Crystal & Symmetry & System & Theory & Remark & Result & measured \\
\hline
RhB & P63/mmc & (10-10) surface, 8.7 Å film & GGA-PBEsol & - & E_surf 2.7 J/m2 & - \\
InGaP2 & P3m1 & - & r2SCAN meta-GGA & - & theoretical largest energy gap near the Fermi level 1.068 eV; theoretical E_LUMO − E_HOMO 1.068 eV & InGaP2 (alloy, F-43m): band gap 1.9 eV (295 K) \\
Li4NH(001) & I41/a & 12.3 Å thick & WC & - & ionization energy 2.4 eV & - \\
WMo3S6Se2 & P3m1 & Bi at the S position (site 4 of 6), sublattice concentration 1/18 & PBE+D3(BJ) & - & theoretical E_LUMO − E_HOMO 0.000 eV & - \\
B1 InN(001) & - & 9.3 Å thick & GGA-PBEsol & doubtful & near-Fermi-level density of states (DOS, window half-width ≈ 0.2 eV) 0.069 states/eV per atom & - \\
IrNiAs & P4/nmm & neutral Ir on the Ni site, 24-site supercell, all Δμ = 0 relative to the elemental phases & GGA-PBE & doubtful: it includes the strain energy of another functional's geometry & formation enthalpy 1.6 eV & - \\
AuCu3Sn4(10-10) & P-3m1 & 10.8 Å thick & r2SCAN meta-GGA & doubtful & near-Fermi-level density of states (DOS, window half-width ≈ 0.2 eV) 0.444 states/eV per atom & - \\
Mo3IrCuAl3 & P3m1 & neutral Ir on the Cu site, 32-site supercell, all Δμ = 0 relative to the elemental phases & PET-OMat-S (machine-learned potential) & - & formation enthalpy -2.1 eV & - \\